First-principles data

B1 TaC / MACE-MPA-0 (machine-learned potential) (remark: without LO-TO splitting) / maximum zone-center phonon frequency (no LO-TO splitting) 448 1/cm
SnPdAu2 [P-6m2] / MACE-MPA-0 (machine-learned potential) (remark: without LO-TO splitting) / maximum zone-center phonon frequency (no LO-TO splitting) 151 1/cm
In2CuNi3 [P-6m2] / MACE-MPA-0 (machine-learned potential) (remark: without LO-TO splitting) / maximum zone-center phonon frequency (no LO-TO splitting) 237 1/cm
cubic CdF2, constrained to the CaF2 lattice / PET-OMat-S (machine-learned potential) (remark: without LO-TO splitting) / maximum zone-center phonon frequency (no LO-TO splitting) 278 1/cm [experiment: unstrained CdF2 (Fm-3m): highest zone-centre phonon 315 cm⁻¹ (300 K, Raman scattering)]
MoWTaP3 [P3m1] / PBEsol (remark: without LO-TO splitting) / maximum zone-center phonon frequency (no LO-TO splitting) 437 1/cm
CaSiO3 [R-3c] / PBEsol (remark: without LO-TO splitting) / maximum zone-center phonon frequency (no LO-TO splitting) 1066 1/cm
CdSnS2 [P-6m2] / PET-MAD-S 1.6 (machine-learned potential) (remark: without LO-TO splitting) / maximum zone-center phonon frequency (no LO-TO splitting) 207 1/cm
Al2InPAs2 [I-4m2] / LDA (remark: without LO-TO splitting) / maximum zone-center phonon frequency (no LO-TO splitting) 406 1/cm
PbGaY [F-43m] / LDA (remark: without LO-TO splitting) / maximum zone-center phonon frequency (no LO-TO splitting) 166 1/cm
InAl2N3 [I-4m2], -1.5% biaxial strain in the (001) plane / PBEsol (remark: without LO-TO splitting) / maximum zone-center phonon frequency (no LO-TO splitting) 738 1/cm
beta-cristobalite SiO2 [I-42d], +2% strain applied along the [001] axis / PBEsol (remark: without LO-TO splitting) / maximum zone-center phonon frequency (no LO-TO splitting) 1109 1/cm [experiment: unstrained SiO2 (rutile (stishovite), P42/mnm): highest zone-centre phonon 967 cm⁻¹ (Raman scattering)]
CuPt-ordered In0.5Al0.5P / PBEsol (remark: without LO-TO splitting) / maximum zone-center phonon frequency (no LO-TO splitting) 418 1/cm
CoB [Pm-3m] / PET-OMat-S (machine-learned potential) (remark: without LO-TO splitting) / maximum zone-center phonon frequency (no LO-TO splitting) 332 1/cm
Mg3Sb2 [P-3m1], at 1 GPa / PET-OMAD-S (machine-learned potential) (remark: without LO-TO splitting) / maximum zone-center phonon frequency (no LO-TO splitting) 247 1/cm
layered RhLiO2, +1.6% axial strain along [11-20] at fixed cross-section / PET-OMat-S (machine-learned potential) (remark: without LO-TO splitting) / maximum zone-center phonon frequency (no LO-TO splitting) 491 1/cm
Ag2Sc [I4/mmm] / PET-OMAD-S (machine-learned potential) (remark: without LO-TO splitting) / maximum zone-center phonon frequency (no LO-TO splitting) 223 1/cm